DFT results

titanium nickel silicide (TiNiSi4) in P4/mmm
functional: r2SCAN+rVV10
computed band gap: 0.00 eV

CuAu-ordered CuGaS2 in P-4m2, on the lattice of CuAlS2
functional: M11
computed band gap: 6.73 eV
lab value: unstrained CuGaS2 (phase not stated): band gap = 2.4 eV (direct)

AgPCO in P21/m
functional: HSE06+D3
computed band gap: 2.96 eV

zinc telluride (ZnTe) in R3m
functional: DFT (r2SCAN)
computed band gap: 1.80 eV
lab value: ZnTe (phase not stated): band gap = 2.25 eV (direct, mainly room-temperature values)

1T-PdSe2 in P-3m1, +2% uniaxial strain along [0001], other dimensions held
functional: hybrid DFT (HSE06)
computed band gap: 0.00 eV
lab value: unstrained PdSe2 (layered pentagonal, Pbca): band gap = 0.5 eV (optical transmission and reflection)

cadmium mercury zinc telluride (CdHg4Zn3Te8) in P3m1
functional: hybrid DFT (HSE06)
computed band gap: 0.61 eV

rhodium copper silicide (Rh2CuSi) in Immm
functional: PBEsol+DMFT
computed band gap: 0.00 eV

FeB-type HfB in Pnma
functional: hybrid DFT (HSE06)
computed band gap: 0.00 eV
lab value: HfB (cubic, Fm-3m): band gap = 0 eV (a metal, no gap)

CdB2O4 in Cccm
functional: B3LYP
computed band gap: 4.85 eV

rubidium chromium telluride (RbCrTe2) in R3m
functional: WC
computed band gap: 0.31 eV

GeSi3 in R-3
functional: DFT (r2SCAN)
computed band gap: 0.00 eV

thallium zirconium fluoride (Tl2ZrF6) in P-3m1, under biaxial strain of +2% in the (0001) plane
functional: hybrid DFT (HSE06)
computed band gap: 6.11 eV

ruthenium hafnium silicide (Ru4Hf3Si) in Im-3m
functional: hybrid DFT (HSE06)
computed band gap: 0.00 eV

Pb2Zn2STe2Se in Pm
functional: DFT (LDA)
computed band gap: 0.50 eV

InAl4P5 in R3m, +1% biaxial strain in the (0001) plane, other dimensions held
functional: r2SCAN+D4
computed band gap: 1.52 eV

intermetallic Ta2Nb3Mn in R-3m
functional: AM05
computed band gap: 0.00 eV

HfNbC in R3m
functional: hybrid DFT (HSE06)
computed band gap: 0.00 eV

intermetallic BaSrAgBi in F-43m, constrained to the BaCaAgBi lattice
functional: hybrid DFT (HSE06)
computed band gap: 0.19 eV

LaAuOS in Cmme
functional: PBE0
computed band gap: 2.27 eV

SiGe2S6 in Fdd2
functional: RS-DDH
computed band gap: 4.05 eV

Ni2MoWGe4Si4 in C222, constrained to the Ti2MoWGe4Si4 lattice
functional: vdW-DF3-opt2
computed band gap: 0.00 eV

Fr2AgYBr2Cl4 in I4/mmm
functional: hybrid DFT (HSE06)
computed band gap: 4.89 eV

barium mercury oxide (BaHgO2) in P6_3/mmc
functional: vdW-DF2
computed band gap: 1.98 eV

Be2Cd3STe4 in Imm2
functional: hybrid DFT (HSE06)
computed band gap: 1.80 eV

LiSnF3 in R3m
functional: DD-r2SCANH
computed band gap: 6.26 eV

scandium palladium nitride (Sc3PdN) in I4/mcm
functional: r2SCAN+rVV10
computed band gap: 0.00 eV

Sr2CaAl in P4mm
functional: HISS
computed band gap: 0.00 eV

scandium aluminum oxide (ScAlO3) in P2_1/m
functional: r2SCAN+D3(BJ)-ATM
computed band gap: 5.46 eV

K2SrCdNiS4 in Cm
functional: PBEsol+DMFT
computed band gap: 0.00 eV

Ga4N2PAs in I-42m
functional: SG4
computed band gap: 0.00 eV

NaH3N3C3O3Cl in R3m, (0001) in-plane biaxial strain of -2.25%, no out-of-plane cell relaxation
functional: r2SCAN+D4
computed band gap: 5.45 eV

AgAu2Cu5 in Cmmm
functional: hybrid DFT (HSE06)
computed band gap: 0.00 eV